{"compound": "Ga2Ag2TeSe3", "space_group": "C2, No. 5", "method": "HSE06", "theoretical direct band gap [eV]": 1.32}
{"compound": "NbI2Cl2", "space_group": "Immm", "method": "HSE06+D3", "theoretical direct band gap [eV]": 1.85, "theoretical density [g/cm3]": 4.84, "energy relative to the most stable decomposition products [meV atom⁻¹]": -32}
{"compound": "Sc2Ti2O7 (scandium titanium oxide)", "space_group": "C2/c, No. 15", "method": "r²SCANh", "theoretical direct band gap [eV]": 4.25, "theoretical density [g/cm3]": 4.14, "energy relative to the most stable decomposition products [meV atom⁻¹]": 39}
{"compound": "defect chalcopyrite cadmium indium telluride", "method": "HSE06", "theoretical direct band gap [eV]": 1.67, "experimental value": "smallest direct gap 1.25 eV (293 K, unpolarized, optical absorption)"}
{"compound": "ilmenite-type SnTiO3", "space_group": "R-3, No. 148", "method": "HSE06+D3", "theoretical direct band gap [eV]": 2.21, "theoretical density [g/cm3]": 4.88, "energy relative to the most stable decomposition products [meV atom⁻¹]": 44}
{"compound": "MoTeSe", "space_group": "P-3m1, No. 164", "method": "HSE06", "theoretical direct band gap [eV]": 1.62}
{"compound": "phenacite-type germanium nitride", "method": "HSE06", "theoretical direct band gap [eV]": 3.70, "theoretical band gap including spin-orbit coupling [eV]": 3.70}
{"compound": "CdSb2S4", "space_group": "C2/m, No. 12", "method": "HSE06", "theoretical direct band gap [eV]": 2.21, "theoretical density [g/cm3]": 4.08, "energy relative to the most stable decomposition products [meV atom⁻¹]": 15}
{"compound": "Sr4ZrO6 (strontium zirconium oxide)", "space_group": "R-3c, No. 167", "method": "HSE06", "theoretical direct band gap [eV]": 5.22}
{"compound": "Ba3ZnO4 (barium zinc oxide)", "space_group": "Pnma, No. 62", "method": "HSE06", "theoretical direct band gap [eV]": 4.36, "theoretical band gap including spin-orbit coupling [eV]": 4.36, "theoretical density [g/cm3]": 6.27, "energy relative to the most stable decomposition products [meV atom⁻¹]": 96}
{"compound": "SrO3", "space_group": "Aea2", "method": "HSE06", "theoretical direct band gap [eV]": 4.48, "theoretical band gap including spin-orbit coupling [eV]": 4.48}
{"compound": "Ca2InPN4", "space_group": "Pmn21", "method": "HSE06", "theoretical direct band gap [eV]": 2.12}
{"compound": "YBiO4 (yttrium bismuth oxide)", "space_group": "P2/c, No. 13", "method": "HSE06", "theoretical direct band gap [eV]": 2.21}
{"compound": "BABF (BaAl(BO3)F2)", "space_group": "P-62c, No. 190", "method": "HSE06", "theoretical direct band gap [eV]": 8.40, "theoretical band gap including spin-orbit coupling [eV]": 8.29, "experimental value": "optical gap 7.52 eV (UV absorption edge)"}
{"compound": "ZrW2O8", "space_group": "P213", "method": "r²SCANh", "theoretical direct band gap [eV]": 5.12, "theoretical density [g/cm3]": 5.02, "energy relative to the most stable decomposition products [meV atom⁻¹]": 45, "experimental value": "band gap 4.0 eV, density 5.08 g/cm³"}
{"compound": "Rb3Ag3As2 (rubidium silver arsenide)", "space_group": "R-3m, No. 166", "method": "r²SCAN+rVV10", "theoretical direct band gap [eV]": 1.53}
{"compound": "GaGd2SbO7", "space_group": "Imma, No. 74", "method": "HSE06", "theoretical direct band gap [eV]": 4.23}
{"compound": "KLa2NbO6 (potassium lanthanum niobium oxide)", "space_group": "C2/m, No. 12", "method": "HSE06", "theoretical direct band gap [eV]": 5.27}
{"compound": "PbPr2S4", "space_group": "I-42d", "method": "HSE06", "remark": "4f levels left out", "theoretical direct band gap [eV]": 2.96}
{"compound": "orthorhombic calcium manganite", "method": "HSE06", "theoretical direct band gap [eV]": 2.59, "experimental value": "optical gap 1.55 eV (at room temperature, from the onset of optical conductivity)"}
{"compound": "LiVF4 (lithium vanadium fluoride)", "space_group": "P21/c, No. 14", "method": "HSE06", "theoretical direct band gap [eV]": 3.58}
{"compound": "InAgSeS", "space_group": "I212121, No. 24", "method": "HSE06", "theoretical direct band gap [eV]": 1.23}
{"compound": "ZnIrF6 (zinc iridium fluoride)", "space_group": "R-3, No. 148", "method": "HSE06", "theoretical direct band gap [eV]": 2.11}
{"compound": "Fe2Al4O9 (iron aluminum oxide)", "space_group": "P-3c1, No. 165", "method": "r²SCAN+U", "theoretical direct band gap [eV]": 2.54}
{"compound": "HgZn2Te3", "space_group": "Imm2", "method": "HSE06", "theoretical direct band gap [eV]": 1.28, "theoretical density [g/cm3]": 6.39, "energy relative to the most stable decomposition products [meV atom⁻¹]": 6}
{"compound": "tellurium disulfide (TeS2)", "space_group": "R-3m, No. 166", "method": "HSE06", "theoretical direct band gap [eV]": 0.89}
{"compound": "HgTi2O5 (mercury titanium oxide)", "space_group": "Cmcm, No. 63", "method": "HSE06", "theoretical direct band gap [eV]": 4.18, "theoretical band gap including spin-orbit coupling [eV]": 4.00, "theoretical density [g/cm3]": 5.19, "energy relative to the most stable decomposition products [meV atom⁻¹]": 104}
{"compound": "zincblende zinc selenide", "space_group": "F-43m, No. 216", "method": "HSE06", "theoretical direct band gap [eV]": 2.42, "experimental value": "band gap 2.7 eV (bulk)"}
{"compound": "Pr6IrO12", "space_group": "R-3", "method": "r2SCAN", "remark": "4f levels left out", "theoretical direct band gap [eV]": 1.30}
{"compound": "chalcostibite copper antimony disulfide", "method": "HSE06", "theoretical direct band gap [eV]": 1.68, "experimental value": "smallest direct gap 1.45 eV (powder, diffuse reflectance)"}
{"compound": "Au2CuAsO4", "space_group": "P1, No. 1", "method": "HSE06", "theoretical direct band gap [eV]": 1.78, "theoretical band gap including spin-orbit coupling [eV]": 1.49, "theoretical density [g/cm3]": 7.62, "energy relative to the most stable decomposition products [meV atom⁻¹]": 266}
{"compound": "Ca6MnO8 (calcium manganese oxide)", "space_group": "Fm-3m, No. 225", "method": "HSE06", "theoretical direct band gap [eV]": 3.87}